Simulation summary

| Formula | Symmetry | Case | experiment | Method | Result |
|---|---|---|---|---|---|
| AlTi4N4 | P63/mmc | (10-10) surface | - | DFT (r2SCAN) | work function 3.88 eV |
| (2 1 0)-oriented AsCoHf surface | Pnma | no spin | - | DFT (r2SCAN) | surface energy 1.60 J/m2 |
| (1 1 -1)-oriented Co<sub>4</sub>CuGa<sub>9</sub>Ge<sub>2</sub> surface | P2 | no spin | - | r²SCAN+rVV10 | surface energy 1.22 J/m2 |
| As<sub>2</sub>ZnZr | Pmmn | - | - | DFT (r2SCAN) | volume 18.6 Å³/atom |
| Al<sub>3</sub>GaSb<sub>4</sub> | P-43m | - | - | DFT (r2SCAN) | electronic permittivity by r2SCAN 11.19 |
| Fr<sub>2</sub>Pd<sub>3</sub>Se<sub>4</sub> | Fmmm | - | - | DFT (r2SCAN) | bulk modulus 20 GPa |
| Ag<sub>24</sub>BeF<sub>48</sub>Sr<sub>7</sub> | Cm | - | - | DFT (r2SCAN) | net moment 0.03 μB/atom |
| F<sub>12</sub>H<sub>12</sub>N<sub>3</sub>NaSn<sub>4</sub> | P1 | - | - | DFT (r2SCAN) | shear modulus 8 GPa; Young's modulus 21 GPa |
| CsScTe<sub>2</sub> | R-3m | - | - | r²SCAN+rVV10 | density 5.07 g/cm³; energy above competing phases -34 meV/atom; cohesive energy 3.98 eV/atom |
| (2 0 1)-oriented Ac<sub>2</sub>PbPd<sub>2</sub> surface | P4/mbm | - | - | RPBE | adsorption energy of CH3 by RPBE 0.74 eV |
| MoS3 | Ama2 | - | - | r²SCAN+rVV10 | volume 27.9 Å³/atom |
| anatase-type O<sub>2</sub>Zr | I4<sub>1</sub>/amd | - | O2Zr (P21/c): cohesive energy 7.59 eV per atom (atomization enthalpy at 298 K, from measured heats, thermochemical cycle) | diffusion Monte Carlo on cohesion (with LDA's fixed nodes) | cohesive energy by diffusion Monte Carlo 7.63 eV per atom |
| Ag<sub>16</sub>Cd<sub>8</sub>Ge<sub>7</sub>PtS<sub>32</sub> | P1 | - | - | r²SCANh | net moment 0.00 μB/atom |
| Li2Co12Ni7 | P-3m1 | - | - | DFT (r2SCAN) | shear modulus 75 GPa; Young's modulus 198 GPa |
| K5TlBi4Se2S8 | R-3m | neutral Bi vacancy | - | r²SCAN+rVV10 | change of the net moment by a vacancy 1 μB |
| FI<sub>13</sub>Nb<sub>6</sub> | Aea2 | - | - | r²SCANh | volume 37.1 Å³/atom |
| h-ZrRuP | P-62m | - | - | DFT (r2SCAN) | bulk modulus 224 GPa |
| AgCdGaTe<sub>3</sub> | Cm | - | - | HSE06+D3 | volume 30.7 Å³/atom |
| Ca3MgS4 | Pm-3m | - | - | r²SCAN+rVV10 | volume 21.6 Å³/atom |
| Ho<sub>2</sub>Ru<sub>2</sub>ScSi<sub>3</sub> | Amm2 | - | - | DFT (r2SCAN) | bulk modulus 123 GPa |
| As<sub>2</sub>Mg<sub>2</sub>O<sub>7</sub> | P2<sub>1</sub>/c | - | - | an optimally tuned hybrid with spin-orbit coupling | theoretical band gap 7.10 eV |
| KNi<sub>2</sub>Si<sub>2</sub> | I4/mmm | - | - | DFT (r2SCAN) | density 3.74 g/cm³; cohesive energy 4.07 eV/atom; states at Fermi level 0.457 per eV per atom |
| CoGeO4 | Cmmm | (010) surface | - | DFT (r2SCAN) | work function 7.95 eV |
| MgGa4SnTe4I4 | P3m1 | - | - | DFT (r2SCAN) | bulk modulus 15 GPa |
| AsTe3 | P-1 | - | - | hybrid DFT (HSE06) | theoretical least direct gap 0.45 eV; theoretical band gap with spin-orbit coupling 0.37 eV |
| (1 0 0)-oriented AlGeMo surface | F222 | - | - | DFT (r2SCAN) | surface energy 2.18 J/m2 |
| Mg<sub>6</sub>NTi<sub>2</sub> | P-3m1 | - | - | DFT (r2SCAN) | energy of formation -0.45 eV/atom |
| Al<sub>4</sub>Si | I4/m | - | - | DFT (r2SCAN) | volume 15.4 Å³/atom |
| AuCd<sub>7</sub>GaMg<sub>23</sub>O<sub>32</sub> | Cm | - | - | r²SCANh | theoretical band gap with spin-orbit coupling 2.43 eV; density 4.32 g/cm³; energy above competing phases 129 meV/atom |
| Ru<sub>2</sub>SSe<sub>3</sub> | P2<sub>1</sub> | - | - | hybrid DFT (HSE06) | theoretical band gap 1.51 eV |
| Ca<sub>2</sub>O<sub>6</sub>Rb<sub>3</sub>Ta | C2/m | - | - | PBEsol ΔSCF, scaled to measurement | estimated energy of Ce³⁺'s lowest 4f-5d absorption 2.32 eV |
| Cd<sub>2</sub>(C<sub>4</sub>H<sub>3</sub>O<sub>2</sub>N<sub>2</sub>)<sub>2</sub>(C<sub>2</sub>O<sub>4</sub>)·2H<sub>2</sub>O | P2<sub>1</sub>/c | - | - | derived from HSE06, and from the study of self-trapping (r²SCAN+rVV10, with the carrier's self-interaction removed), with any spin-orbit correction | theoretical band gap, with any spin-orbit shift, less the depth of the self-trapped hole's level 3.07 eV |